When the monoclinic Ba₂Zn₂PAsO (010) surface (Cm, No. 8) (film thickness 8.1 Å) is calculated with GAM, the calculated band gap is 0.92 eV.

When orthorhombic V₅Cu (Cmmm, No. 65) is calculated with HISS, the calculated band gap is 0.00 eV.

When rhombohedral PtAg₂Cu₃ (R3m, No. 160) is calculated with HSE06, the calculated band gap is 0.00 eV.

When tetragonal Sc₅GeS₄ (I4/m, No. 87) is calculated with r²SCAN-L, the calculated band gap is 0.00 eV.

When the (010) surface of Mg4La2PtCu (Amm2) (8.7 Å film) is calculated with r2SCAN, the calculated band gap is 0.00 eV.

When the monoclinic VNiGe (010) surface (P2₁/m, No. 11) (film thickness 6.1 Å) is calculated with HSEsol+SOC, the calculated band gap is 0.00 eV.

When the hexagonal Ag₃Sn (0001) surface (P6₃/mmc, No. 194) (film thickness 9.5 Å) is calculated with PBEsol, the calculated band gap is 0.00 eV. As measured, bulk Ag3Sn (Pmmn) has a band gap of 0 eV (a metal, no gap).

When KF (Pm-3m) is calculated with HSE06, the calculated band gap is 8.57 eV. Measurements on KF (rocksalt, Fm-3m) find a band gap of 10.7 eV.

We ran HSE12s on the trigonal CoPtCu₄ (101̄0) surface (P3̄m1, No. 164) (film thickness 9.0 Å) and found that its calculated band gap is 0.00 eV.

We ran HSE06 on the tetragonal CsAgBr₂ (100) surface (P4/nmm, No. 129) (film thickness 10.4 Å) and found that its calculated band gap is 3.43 eV.

We ran GAM on the tetragonal Rb₂ZrCl₄Br₂ (101) surface (I4/m, No. 87) (film thickness 17.9 Å) and found that its calculated band gap is 3.25 eV. Experimentally, bulk Rb2ZrCl4Br2 (alloy, Fm-3m) has an optical gap of 3.78 eV (optical band gap).

When the tetragonal BaRuZnP (100) surface (P4/nmm, No. 129) (film thickness 7.9 Å) is calculated with optB88-vdW, the calculated band gap is 0.00 eV.

When the orthorhombic SrCa₂Te₃ (001) surface (Immm, No. 71) (film thickness 13.6 Å) is calculated with vdW-DF3-opt2, the calculated band gap is 1.31 eV.

We ran HSE12s on the monoclinic Ti₂Nb₂In (010) surface (C2/m, No. 12) (film thickness 11.1 Å) and found that its calculated band gap is 0.00 eV.

When the (100) surface of TaRu2Ge (I4/mmm) (4.1 Å film) is calculated with HSE06, the calculated band gap is 0.00 eV.

When orthorhombic AgAlSeS (I2₁2₁2₁, No. 24) is calculated with r2SCAN, the calculated band gap is 2.08 eV.

When rhombohedral ordered Mg₀.₂₅Hg₀.₅Zn₀.₂₅S (R3m, No. 160) is calculated with HISS, the calculated band gap is 1.98 eV.

We ran LDA on the tetragonal BaMgAg (100) surface (I4/mmm, No. 139) (film thickness 7.1 Å) and found that its calculated band gap is 0.00 eV.

We ran rev-vdW-DF2 on a free-standing 2D crystal of tolbachite (CuCl₂) (5L) and found that its calculated band gap is 0.00 eV.

When the tetragonal ordered W₀.₆₂₅Mo₀.₃₇₅ (110) surface (P4/mmm, No. 123) (film thickness 4.4 Å) is calculated with HSE06, the calculated band gap is 0.00 eV.

We ran HSEsol on a free-standing 2D crystal of orthorhombic ordered ZrS₀.₅Se₁.₅ (Pmn2₁, No. 31) (1L) and found that its calculated band gap is 1.18 eV.

When orthorhombic Fe₅AgPt₃Ni (Pmm2, No. 25) is calculated with HISS, the calculated band gap is 0.00 eV.

We ran HSE06 on the monoclinic LaAgCu (100) surface (C2/m, No. 12) (film thickness 8.1 Å) and found that its calculated band gap is 0.00 eV.

When the monoclinic Sr₂Pt₂Al₃ (100) surface (C2/m, No. 12) (film thickness 4.9 Å) is calculated with HSE06, the calculated band gap is 0.00 eV.

When the tetragonal MnCu₃Al₄ (110) surface (P4/mmm, No. 123) (film thickness 10.3 Å) is calculated with HISS, the calculated band gap is 0.00 eV.

We ran LDA on a (100)-cut slab of LaBi₃ (~9 Å thick ({110} of the parent tetragonal lattice)) and found that its calculated band gap is 0.00 eV.

We ran HSE06 on a (110)-cut slab of Ca₃Pd₂Au (ca. 7 Å thick, outermost gold exchanged for silver) and found that its calculated band gap is 0.00 eV.

We ran HSE06 on the hexagonal Sr₂Pt₃Zn₆ (101̄0) surface (P6̄2m, No. 189) (film thickness 20.0 Å) and found that its calculated band gap is 0.00 eV.

We ran HSE06 on a (101)-cut slab of Zr₆C₂N (approximately 10 Å in thickness, {301}-oriented in the parent tetragonal frame, germanium in place of the outermost carbon) and found that its calculated band gap is 0.00 eV.

When the tetragonal La₃PtTe₂ (100) surface (I4/mmm, No. 139) (film thickness 6.7 Å) is calculated with rev-vdW-DF2, the calculated band gap is 0.00 eV.

When the (101) surface of UBi2 (P4/nmm) (7.9 Å film) is calculated with PBEsol (remark: not the ground state; doubtful), the calculated band gap is 0.00 eV. Measurements on bulk UBi2 (P4/nmm) find a band gap of 0 eV (a metal, no gap).

We ran HSE06+D3(BJ) on monoclinic MoReS₃Se (P2/m, No. 10) and found that its calculated band gap is 0.00 eV.